At the r²SCAN level, PbHgZnTe₃ (I4mm, no. 107) (at 3 GPa) shows a lattice parameter along the a axis of 4.296 angstrom, a cell parameter along the c axis of 17.89 angstrom, a ρ of 8.612 g/cc, a ⟨dNN⟩ of 2.891 angstrom, a shortest Te–neighbor distance in the first coordination shell of 2.743 angstrom and a maximum distance from Te to its first-shell neighbors of 3.172 angstrom. At the r²SCAN level, TaCu5 (P-62m) (+3% uniaxial strain along [0001]) shows a lattice parameter along the a axis of 4.462 angstrom, a cell parameter along the c axis of 4.476 angstrom, a ρ of 10.73 g/cc, a ⟨dNN⟩ of 2.568 angstrom, a shortest Ta–neighbor distance in the first coordination shell of 2.576 angstrom and a maximum distance from Ta to its first-shell neighbors of 2.697 angstrom. At the r²SCAN level, W₂B₃ (Imm2, no. 44) (-0.5% biaxial strain in the (100) plane) shows a lattice parameter along the a axis of 3.045 angstrom, a unit-cell parameter b of 3.069 angstrom, a cell parameter along the c axis of 10.33 angstrom, a ρ of 13.77 g/cc, a ⟨dNN⟩ of 1.981 angstrom and a shortest W–neighbor distance in the first coordination shell of 2.249 angstrom. At the r2SCAN+rVV10 level, W2CrTe4Se2 (P3m1) (spins ferromagnetic) shows a lattice parameter along the a axis of 3.512 angstrom, a cell parameter along the c axis of 20.89 angstrom, a ρ of 8.098 g/cc and a ⟨dNN⟩ of 2.656 angstrom. According to r²SCAN, antiperovskite Ca₃SnO (at 1 GPa) has a lattice parameter along the a axis of 4.801 angstrom, a ρ of 3.826 g/cc, a ⟨dNN⟩ of 2.599 angstrom, a shortest Sn–neighbor distance in the first coordination shell of 3.395 angstrom, a maximum distance from Sn to its first-shell neighbors of 3.395 angstrom and a volume change of -1.593 %. Experimentally, Ca3SnO (cubic antiperovskite, Pm-3m) at ambient pressure has a = 4.83 Å. At the r²SCAN level, InGa₄Al₂Sb₇ (R3m, no. 160) shows a lattice parameter along the a axis of 4.392 angstrom, a cell parameter along the c axis of 75.30 angstrom, a ρ of 5.149 g/cc, a ⟨dNN⟩ of 2.672 angstrom, a shortest In–neighbor distance in the first coordination shell of 2.759 angstrom and a maximum distance from In to its first-shell neighbors of 2.826 angstrom. According to r²SCAN, W₅Al₂C₃ (R3̄m, no. 166) has a lattice parameter along the a axis of 3.023 angstrom, a cell parameter along the c axis of 48.42 angstrom, a ρ of 13.12 g/cc, a ⟨dNN⟩ of 2.252 angstrom, a shortest W–neighbor distance in the first coordination shell of 2.103 angstrom and a maximum distance from W to its first-shell neighbors of 2.181 angstrom. At the r²SCAN level, Zr₄SnC₂Se (P6̄m2, no. 187) shows a lattice parameter along the a axis of 3.430 angstrom, a cell parameter along the c axis of 13.61 angstrom, a ρ of 7.027 g/cc and a ⟨dNN⟩ of 2.483 angstrom. According to r²SCAN, CaRhSe₃ (Cmcm, no. 63) (+2% biaxial strain in the (001) plane) has a lattice parameter along the a axis of 3.851 angstrom, a unit-cell parameter b of 11.90 angstrom, a cell parameter along the c axis of 9.380 angstrom, a ρ of 5.869 g/cc, a ⟨dNN⟩ of 2.610 angstrom and a shortest Rh–neighbor distance in the first coordination shell of 2.483 angstrom. According to r2SCAN+D3(BJ), TiPt₂S₅Se (P3m1, no. 156) (+2% biaxial strain in the (0001) plane) has a lattice parameter along the a axis of 3.597 angstrom, a cell parameter along the c axis of 15.76 angstrom, a ρ of 6.371 g/cc, a ⟨dNN⟩ of 2.427 angstrom, a shortest Ti–neighbor distance in the first coordination shell of 2.439 angstrom and a maximum distance from Ti to its first-shell neighbors of 2.584 angstrom. According to r²SCAN, La₂Fe₂CoPtB₄ (C222, no. 21) (-0.75% uniaxial strain along [001]) has a lattice parameter along the a axis of 5.258 angstrom, a unit-cell parameter b of 10.24 angstrom, a cell parameter along the c axis of 5.216 angstrom, a ρ of 8.121 g/cc, a ⟨dNN⟩ of 2.195 angstrom and a shortest B–neighbor distance in the first coordination shell of 1.933 angstrom. According to PBEsol, FrAuCu₂S₂ (C2/m, no. 12) has a lattice parameter along the a axis of 9.830 angstrom, a unit-cell parameter b of 5.286 angstrom, a cell parameter along the c axis of 6.450 angstrom, a ρ of 6.056 g/cc, a ⟨dNN⟩ of 2.419 angstrom and a β angle of the conventional unit cell of 90.31 °. At the r²SCAN level, Ca₆AlFeO₂ (Fm3̄m, no. 225) shows a lattice parameter along the a axis of 9.642 angstrom, a ρ of 2.633 g/cc and a ⟨dNN⟩ of 2.610 angstrom. At the PBEsol level, Fe₂PtNi₃ (P4/mmm, no. 123) (-2.4% biaxial strain in the (001) plane) shows a lattice parameter along the a axis of 2.503 angstrom, a cell parameter along the c axis of 10.86 angstrom, a ρ of 11.78 g/cc, a ⟨dNN⟩ of 2.483 angstrom, a shortest Pt–neighbor distance in the first coordination shell of 2.503 angstrom and a maximum distance from Pt to its first-shell neighbors of 2.639 angstrom. At the r²SCAN level, ScIrCoGe (F4̄3m, no. 216) (at 20 GPa) shows a lattice parameter along the a axis of 5.950 angstrom, a ρ of 11.63 g/cc, a ⟨dNN⟩ of 2.576 angstrom, a shortest Ge–neighbor distance in the first coordination shell of 2.576 angstrom, a maximum distance from Ge to its first-shell neighbors of 2.576 angstrom and a volume change of -8.800 %. According to PBEsol, Cu₃TaS₃Te (R3m, no. 160) has a lattice parameter along the a axis of 7.985 angstrom, a cell parameter along the c axis of 9.231 angstrom, a ρ of 5.818 g/cc and a ⟨dNN⟩ of 2.346 angstrom. According to r²SCAN, Sr3Ge2O7 (I4/mmm) has a lattice parameter along the a axis of 3.829 angstrom, a cell parameter along the c axis of 19.98 angstrom, a ρ of 5.897 g/cc, a ⟨dNN⟩ of 2.071 angstrom, a shortest O–neighbor distance in the first coordination shell of 1.892 angstrom and a maximum distance from O to its first-shell neighbors of 1.918 angstrom. At the PBEsol level, FeCo3Al4 (P4/mmm) shows a lattice parameter along the a axis of 2.825 angstrom, a cell parameter along the c axis of 11.32 angstrom, a ρ of 6.258 g/cc and a ⟨dNN⟩ of 2.439 angstrom. At the r2SCAN+D3(BJ) level, C₁₆H₆S₆ (C2/c, no. 15) (at 1 GPa) shows a lattice parameter along the a axis of 33.19 angstrom, a unit-cell parameter b of 3.750 angstrom, a cell parameter along the c axis of 10.84 angstrom, a ρ of 1.960 g/cc, a ⟨dNN⟩ of 1.330 angstrom and a shortest H–neighbor distance in the first coordination shell of 1.077 angstrom. When C16H6S6 (C2/c) is measured, a = 33.689, b = 3.883, c = 11.105 Å (160 K, X-ray diffraction, on the paper's own axes). At the r2SCAN+D3(BJ) level, C2H3AuClN (P21/m) (at 2 GPa) shows a lattice parameter along the a axis of 3.655 angstrom, a unit-cell parameter b of 5.924 angstrom, a cell parameter along the c axis of 9.048 angstrom, a ρ of 4.639 g/cc, a ⟨dNN⟩ of 1.357 angstrom and a shortest Cl–neighbor distance in the first coordination shell of 2.283 angstrom. According to r²SCAN, TaNi₆Ga (P4/mmm, no. 123) has a lattice parameter along the a axis of 3.601 angstrom, a cell parameter along the c axis of 7.118 angstrom, a ρ of 10.85 g/cc and a ⟨dNN⟩ of 2.522 angstrom. At the PBEsol level, Cd₂Hg₂SeTe₃ (P3m1, no. 156) shows a lattice parameter along the a axis of 4.524 angstrom, a cell parameter along the c axis of 14.82 angstrom, a ρ of 6.878 g/cc and a ⟨dNN⟩ of 2.751 angstrom. According to HSE06, In₂Ga₂STe₅ (Cm, no. 8) (+3% biaxial strain in the (100) plane) has a lattice parameter along the a axis of 14.06 angstrom, a unit-cell parameter b of 4.327 angstrom, a cell parameter along the c axis of 12.63 angstrom, a ρ of 4.963 g/cc, a ⟨dNN⟩ of 2.609 angstrom and a shortest S–neighbor distance in the first coordination shell of 2.521 angstrom. According to r2SCAN+rVV10, WTiMo₂Te₈ (Imm2, no. 44) has a lattice parameter along the a axis of 3.580 angstrom, a unit-cell parameter b of 28.07 angstrom, a cell parameter along the c axis of 6.242 angstrom, a ρ of 7.648 g/cc, a ⟨dNN⟩ of 2.732 angstrom and a shortest Mo–neighbor distance in the first coordination shell of 2.729 angstrom.